Q: What does DFT-PBE give for AgZn (P4/mmm)?
A: The mean atomic volume is 16.1 Å³/atom.
As measured, AgZn (Pm-3m) has a volume of 15.72 Å³/atom (diffraction).

Q: What does DFT-PBEsol give for monoclinic GeO8Si2Sn (C2, #5)?
A: The computed band gap is 3.37 eV.

Task: estimate the PET-OMAD-S (machine-learned potential) result for trigonal Nb3O9Pb2Sn (P-3m1, #164) (+2% strain along the [11-20] axis, no transverse cell relaxation).
Answer: strain energy per atom 4.030 meV atom⁻¹ and stress along the uniaxial loading direction (positive for tension) 4.845 GPa

Q: What does optB88-vdW give for rock-salt zirconium mononitride (Fm-3m, #225)?
A: The near-Fermi-level density of states (DOS, window half-width ≈ 0.2 eV) is 0.345 states/eV per atom, the ⟨vF⟩ is 9.908 10⁵ m/s, the free-carrier plasma energy averaged over all directions is 8.657 eV and the ⟨ρλ⟩ (orientational average) is 6.720 10⁻¹⁶ Ω m².
As measured, ZrN (Fm-3m) has a plasma energy of 7.66 eV (film, 295 K, Drude-Lorentz fit to published optical spectra).

Q: What does DFT-r2SCAN give for willemite-II silicon nitride (I-43d, #220)?
A: The mean atomic volume is 9.5 Å³/atom.
When Si3N4 (P63/m) is measured, the volume is 10.39 Å³/atom (200 K, diffraction).

Q: What does PET-OMat-S (machine-learned potential) give for rhombohedral Al2Cu3Pt3 (R-3m, #166) (remark: without LO-TO splitting)?
A: The ω_max(Γ) is 309 cm-1.

Q: What does DFT-PBE give for GePb2O6 (C2)?
A: The mean atomic volume is 13.9 Å³/atom.

Q: What does r2SCAN+rVV10 give for orthorhombic Al2Bi3Ga (Imm2, #44)?
A: The ΔEf is 0.03 eV/atom.